Simulation summary

[GGA-PBE] FeNa₃P₂ (#72): unit cell dimension a = 6.831 Å, b-axis lattice constant = 13.02 Å, unit-cell edge length c = 5.698 Å
[PW91] Bi2O2Se (I4/mmm) (remark: doubtful: it includes the strain energy of another functional's geometry): heat of formation = -0.97 eV atom⁻¹; vs observed: formation enthalpy -437.7 kJ/mol, or -0.9072 eV/atom (298 K, temperature dependence of measured decomposition pressure)
[SevenNet-l3i5 (machine-learned potential)] CoOsSb₄ (#10): average volume per atom = 21.1 Å^3/atom
[GGA-PBE] NiFe₃B₄ (#8), uniaxial strain ∥ [100]: +0.5%: unit cell dimension a = 5.794 Å, b-axis lattice constant = 5.960 Å, unit-cell edge length c = 3.964 Å, calculated density = 7.017 g/cm³, average nearest-neighbour interatomic distance = 1.964 Å, smallest first-neighbour distance of nickel = 2.113 Å
[GGA-PBEsol] Sn₃Si₂GeO₁₂ (#3), external pressure of 2.5 GPa: average electron effective mass = 0.39 m_e
[GFN1-xTB (tight binding)] GeSi5 (Pmma), at 3 GPa: lowest zone-center optical phonon frequency (negative if imaginary) = 68.45 cm-1
[LDA] Bi₃Sr₂K₅ (#139) (remark: doubtful: the gap is so narrow that the bands may be crossed or inverted): computed Eg^dir = 0.096 eV
[GGA-PBEsol] GaCr₃O (#221), external pressure of 10 GPa (remark: without LO-TO splitting): top zone-centre optical mode = 565 cm-1
[PBE+D3] BaS (P63/mmc), +2.4% uniaxial strain along [1-100] (remark: without LO-TO splitting): top zone-centre optical mode = 227 cm-1; vs observed: unstrained BaS (Fm-3m): highest zone-centre phonon 150 cm⁻¹ (infrared reflection TO mode)
[GGA-PBE] Al₂GaAs₃ (#119), biaxially strained by +1% in the (001) plane: unit cell dimension a = 4.103 Å, unit-cell edge length c = 17.02 Å, calculated density = 4.040 g/cm³, average nearest-neighbour interatomic distance = 2.491 Å, smallest first-neighbour distance of aluminum = 2.489 Å, d_max from Al to its first coordination shell = 2.492 Å
[r²SCAN] Al₂In₄N₄AsP (#8), uniaxial strain ∥ [010]: +3%: strain energy per atom = 6.505 meV per atom, uniaxial stress (+ tensile, − compressive) = 4.082 GPa
[WC] NiPdFeMn (#47): density of states within about 0.2 eV of the Fermi energy = 1.037 states/eV per atom, ⟨vF⟩ = 2.875 10⁵ m/s, spin polarization near the Fermi level = -55.59 %, maximum spin magnetic moment on a single atom = 3.449 μ_B
[r²SCAN] NbBiO₄ (#119), external pressure of 15 GPa: computed band gap Eg = 0.74 eV; vs observed: NbBiO4 (phase not stated) at ambient pressure: band gap 3.5 eV
[GGA-PBEsol] ZnMgO₂ (#156), uniaxial strain ∥ [112̄0]: +3%: computed band gap Eg = 1.62 eV; vs observed: ZnMgO2 (alloy, P63mc): band gap 4.5 eV (film)
[LDA] Ti₂LaKO₆ (#123): average electron effective mass = 0.57 m_e
[GW (G0W0 from PBE)] rock-salt ZnO, biaxially strained by -3% in the (110) plane: computed Eg^dir = 2.959 eV; vs observed: unstrained ZnO (P63mc): band gap 3.35 eV (300 K)
[r²SCAN] SnGeSi2O8 (Pm), +0.8% uniaxial strain along [001]: unit cell dimension a = 4.338 Å, b-axis lattice constant = 2.859 Å, unit-cell edge length c = 8.933 Å, calculated density = 5.628 g/cm³, average nearest-neighbour interatomic distance = 1.832 Å, smallest first-neighbour distance of tin = 1.987 Å
[PBE+D3(BJ)] Sn₃Ge₃N₈ (#174) (remark: doubtful): directional harmonic mean hole mass ⟨1/mh*⟩⁻¹ = 2.539 m_e
[PET-OMAD-S (machine-learned potential)] SiSn (#166): elastic stiffness c44 = 24.00 GPa, νH = 0.296, Vickers hardness HV from an empirical formula = 4.080 GPa, longitudinal acoustic velocity (polycrystalline average) = 4.535 km s⁻¹, aggregate shear-wave velocity VS = 2.440 km s⁻¹, Debye temperature from elastic constants = 270.8 K
[PET-MAD-S 1.6+D3(BJ) (machine-learned potential)] Bi₄Te₃SSe₂ (#6), uniaxial strain ∥ [001]: -1%: average volume per atom = 31.1 Å^3/atom
[revPBE] Ta2NbC3 (P-6): heat of formation = -0.16 eV atom⁻¹
[PET-OMat-S (machine-learned potential)] CuFe (#123): lowest zone-center optical phonon frequency (negative if imaginary) = 68.70 cm-1
[HSE06@PBE] ZnSr₂N₂ (#139), biaxially strained by +1% in the (001) plane: computed band gap Eg = 1.78 eV
[LDA] W3MoS7Se (P3m1), +2% biaxial strain in the (0001) plane: strain energy per atom = 12.33 meV per atom, average in-plane normal stress (+ tensile, − compressive) = 5.596 GPa